Computed values

According to DFT (r2SCAN), Mo3Ni3BP2 (P-62m) has an average volume per atom of 11.6 Å^3/atom. At the r²SCAN+rVV10 level, Y2Tc3NiB4 (P-4m2) (no spin) shows a ρ of 6.96 g/cm^3, an energy of cohesion of 6.28 eV/atom and a DOS at the Fermi level of 0.495 per eV per atom. At the DFT (r2SCAN) level, CoBeB (P3212) shows an average volume per atom of 7.5 Å^3/atom. At the DFT (r2SCAN) level, CoTiVS4 (P-1) shows a magnetic moment of 0.00 μ_B/atom. At the r²SCAN+D3 level, RbOH·2H2O (P4mm) shows a computed E_gap of 5.47 eV. At the DFT (PBE) level, NaSnSb (P63mc) shows a ρ of 4.46 g/cm^3, an energy relative to the most stable decomposition products of -16 meV atom⁻¹, an energy of cohesion of 2.56 eV/atom and a DOS at the Fermi level of 0.09 per eV per atom. According to G0W0@r²SCAN (with r²SCAN's spin-orbit coupling added), Cs2AuBr (Fm-3m) has a computed minimum direct band gap (G0W0+SOC) of 5.15 eV and a smallest vertical gap minus band gap by single-shot GW including spin-orbit effects of 0.07 eV. According to r²SCAN+U, Sr3NiTaO7 (Cmcm) (remark: the magnetic order is undecided) has a magnetic moment of 0.00 μ_B/atom. According to r²SCAN+D4, B2S3Cl2 (P21) has a formation enthalpy of -0.69 eV/atom. At the DFT (r2SCAN) level, LaFe2O6 (P-31m) shows a magnetic moment of 0.11 μ_B/atom. According to r²SCAN+U, Rb3Mn2Sb2F13 (C2/m) has a computed direct band gap of 4.07 eV. According to PBE+U, CsMnCl4 (R-3) has an average volume per atom of 33.2 Å^3/atom. At the r²SCAN+U level, CrBr3 (Pm-3m) shows a max. atomic moment of 3.09 Bohr magnetons, a magnetisation μ_0M of 0.00 T, a spin polarization ratio at the Fermi energy (absolute value) of 0.0 % and an energy of the lowest non-ferromagnetic order relative to the ferromagnetic state of -20.6 meV per magnetic atom. In the lab, CrBr3 (R-3) shows a saturation magnetisation of 0.3393 T (0 K). In the lab, CrBr3 (rhombohedral layered, R-3) shows an ordered moment of 2.74 μB (for Cr, 6 K, neutron powder diffraction). At the hybrid DFT (HSE06) level, CaBr2 (I41/amd) shows a computed E_gap of 5.94 eV. According to r²SCAN+U, Fe5(OH)3F7 (P1) has an average volume per atom of 10.8 Å^3/atom. At the r²SCAN+rVV10 level, Mn2PtTe3I2 (P-3m1) shows a ρ of 6.56 g/cm^3, an energy relative to the most stable decomposition products of 47 meV atom⁻¹ and an energy of cohesion of 3.49 eV/atom. At the DFT (r2SCAN) level, ZrSiC2 (P3m1) shows an average volume per atom of 12.1 Å^3/atom. According to r²SCANh, Sr2ZnH6 (Fm-3m) has a computed direct band gap of 2.44 eV and a ρ of 3.87 g/cm^3. According to r²SCAN+rVV10, Na4WFe2As4 (I-42m) has a max. atomic moment of 2.79 Bohr magnetons, a magnetisation μ_0M of 0.00 T and an energy of the lowest non-ferromagnetic order relative to the ferromagnetic state of -67.5 meV per magnetic atom. At the hybrid DFT (HSE06) level, AgBiO2 (C2/c) shows an average volume per atom of 22.7 Å^3/atom. According to DFT (r2SCAN), MgMn2N3 (P3112) has a computed direct band gap of 0.39 eV. According to DFT (r2SCAN), Rh4Pt2Al7 (R-3m) has a formation enthalpy of -1.04 eV/atom. At the DFT (r2SCAN) level, TiMn2Ni3Sb3 (Imm2) shows a formation enthalpy of -0.48 eV/atom. According to a learned potential, harmonic, on a structure that the potential relaxed and DFT didn't, RbInSn2Te6 (P1) (element: Rb) has a minimum optical mode frequency at Γ from a machine-learning force field (MLFF, imaginary modes negative) of 35 cm-1, a highest Γ-point phonon frequency without LO-TO splitting (machine-learning potential) of 202 cm-1, a MLIP-predicted frequency of the softest cell-doubling mode (negative for an unstable mode) of 19 cm-1, an imaginary soft-mode frequency from an ML potential (most negative value, 0 if none) of 0 cm-1, a MLIP maximum phonon frequency of 208 cm-1 and a mean phonon frequency ⟨ω⟩ (MLIP) of 100 cm-1.